Calculated properties

Crystal; Space group; System; Functional; Remark; Computed minimum direct band gap [eV]; lab value
monoclinic KZn4(BO3)3; P2/c; with r2SCAN cell and atomic positions; G0W0@r²SCAN, plus r²SCAN's shift by spin-orbit coupling; -; 5.97; -
β-NaFeO2-type LGSe; -; -; B3LYP; -; 3.25; band gap 3.66 eV (at 80 K, from the optical absorption edge, on a single crystal)
monoclinic KEuSiS4; P2_1; -; r²SCAN0; -; 2.23; band gap 1.72 eV
CsAg5Te3; P42/mnm; -; r²SCAN, corrected for spin-orbit coupling; -; 0.14; -
wurtzite GaN; P63mc; -; DFT-HSE06; -; 3.17; band gap 3.4 eV (2H)
InAlP2; I-42d; on the r2SCAN structure; G0W0@r²SCAN; -; 2.63; Al0.5In0.5P (alloy, F-43m): smallest direct gap 2.69 eV (film, 5 K)
rhombohedral AsI3 (arsenic triiodide); R-3; geometry from r2SCAN plus rVV10 nonlocal correlation; an optimally tuned hybrid with spin-orbit coupling; -; 3.02; -
monoclinic KEuGeS4; P2_1; -; HSE06+D3; -; 1.01; band gap 1.71 eV
tetragonal KAg2PS4; I-42m; with r2SCAN cell and atomic positions; an optimally tuned hybrid with spin-orbit coupling; -; 3.39; -
monoclinic Re4Si7; Cm; structure from HSE06 relaxation; G0W0@HSE06; -; 0.44; ReSi1.75 (alloy, triclinic, P1): smallest direct gap 0.36 eV (298 K, optical measurements)
monoclinic CaB4O7 (calcium tetraborate); P2_1/c; -; revPBE+D3; -; 6.00; -
orthorhombic Tm2ZnS4; Pnma; -; DFT-HSE06; 4f levels left out; 3.38; band gap 3.6 eV (olivine type)
cubic cadmium indium sulfide; -; -; DFT-r2SCAN; -; 1.86; smallest direct gap 2.5 eV (300 K, reflectivity)
orthorhombic CsCu2I3; Cmcm; geometry from r2SCAN plus rVV10 nonlocal correlation; GLLB-SC; -; 3.80; -
sulvanite copper niobium sulfide; -; -; vdW-DF3-opt2; -; 2.06; -
monoclinic Li2In2GeSe6; Cc; geometry from r2SCAN plus rVV10 nonlocal correlation; r²SCANh; -; 2.20; band gap 2.3 eV
tetragonal Li2TiGeO5; P4/nmm; -; DFT-r2SCAN; -; 4.34; -
Ba2B10O17; P-1; -; r²SCAN+D4; -; 6.64; -
cubic LiZnN (lithium zinc nitride); F-43m; -; HSEsol; -; 2.01; band gap 1.98 eV (photoacoustic spectroscopy)
orthorhombic ZnSO4·7H2O; P2_12_12_1; -; r²SCAN0; -; 7.97; -
HoPO4; I41/amd; -; PBE0; 4f levels left out; 8.81; -
rock-salt lithium hydride; -; -; SCAN; -; 3.62; -
α-Sb5O7I; -; geometry from r2SCAN plus rVV10 nonlocal correlation; r²SCANh; -; 3.60; optical gap 3.3 eV (2MC, single crystal, 298 K, optical absorption edge)
Na7Co2O6; C2/c; -; HSE06+D3; -; 2.35; -